Simulation summary

formula	symmetry	system	functional	remark	result	lab value
CuAu-ordered GaAs0.5P0.5	P-4m2, no. 115	(001) biaxial strain, ε = +2%	rSCAN	-	computed energy gap 1.22 eV	unstrained GaAs0.5P0.5 (alloy, F-43m): band gap 2.0 eV (300 K)
NbSnS4	-	sheet	DFT (PBE)	-	avg. NN distance r_NN 2.505 Å; thickness t measured between outermost atomic centres 2.892 Å; a 3.558 Å; b lattice parameter 6.494 Å; ⟨d⟩ from the Nb site to its 6 NNs 2.493 Å	-
TbCo2Sn2	P4/nmm, no. 129	-	DFT (PBE)	-	volume 19.3 Å3/atom	-
AlB3N4	P-43m, no. 215	+3% [111] uniaxial strain	HSE06@PBE	-	computed energy gap 4.88 eV	-
Nb2CN	P-3m1, no. 164	(0001) biaxial strain, ε = +2%	DFT (PBE)	without LO-TO splitting	highest Γ-point phonon frequency 688 cm^-1	-
1T-titanium diselenide	-	(0001) biaxial strain, ε = +1.5%	PBE+D3(BJ)	-	volume 21.0 Å3/atom	unstrained TiSe2 (P-3m1): volume 21.80 Å³/atom (diffraction)
MnFeBr4	-	two-dimensional structure, uniaxial ΔL/L_0 = +4% along the in-plane direction orthogonal to a shortest lattice vector	r2SCAN meta-GGA	-	largest atomic spin magnetic moment 4.475 μ_B	-
ordered Sc0.5Al0.5N	P3m1, no. 156	-	PBE0	-	computed minimum direct band gap 5.338 eV	-
Ba2HfNbO6	P4/mmm, no. 123	strained +6.75% in shear between [001] and [110]	MACE-MPA-0 (machine-learned potential)	-	energy relative to the unstrained structure 14.52 meV per atom; shear stress 4.837 GPa	-
In3PAsSb	Cm, no. 8	+1.5% [100] uniaxial strain	r2SCAN meta-GGA	-	energy relative to the unstrained structure 1.795 meV per atom; tension-positive uniaxial stress 1.300 GPa	-
Ta3Ru5B2	P4/mbm, no. 127	-2.4% [110] uniaxial strain	DFT (PBE)	-	computed energy gap 0.00 eV	-
Zn2AsI	R3m	+1% biaxial strain in the (0001) plane	HSE06@PBE	-	computed minimum direct band gap 1.175 eV	-